Calculated properties

Pd₂AlGa [P4/mmm, No. 123] (1/1 SL) was studied in r²SCAN, where its V/N equals 14.3 Å³/atom.
Within EAM (force field), TaCo3 [I4/mmm] is found to have a V/N of 12.4 Å³/atom. In the lab, TaCo3 (Pm-3m) shows a volume of 12.36 Å³/atom (diffraction).